Simulation summary

[rev-vdW-DF2] tetragonal Mn15Si26 (space group I-42d): mean atomic volume = 11.9 A^3/atom; vs observed: volume 12.18 Å³/atom (diffraction)
[vdW-DF-cx] tetragonal Tl6SeI4 (space group P4/mnc): formation energy per atom = -0.55 eV atom⁻¹; vs observed: formation enthalpy -609.7 kJ/mol (298 K, EMF)
[HSE06] PbCl2-type ThS2 (space group Pnma): theoretical smallest valence-to-conduction band separation at the same k-point = 1.77 eV
[r2SCAN] cubic Laves phase GdPt2: crystal cohesive energy = 6.27 eV atom⁻¹
[HSEsol] orthorhombic SiS2: formation energy per atom = -0.75 eV atom⁻¹; vs observed: formation enthalpy -250 kJ/mol (298 K, thermochemical tables)
[HSEsol] zinc-blende InAs (space group F-43m): mean atomic volume = 27.7 A^3/atom; vs observed: volume 27.79 Å³/atom (diffraction)
[RPBE] strontium hexaferrite (SrFe12O19): spin moment per Fe atom = 3.64 μB, spin moment per O atom = 0.41 μB
[B3LYP] alunite (KAl3(SO4)2(OH)6): elastic constant C33 = 55.3 GPa, elastic constant C44 = 33.5 GPa, elastic constant C66 = 63.9 GPa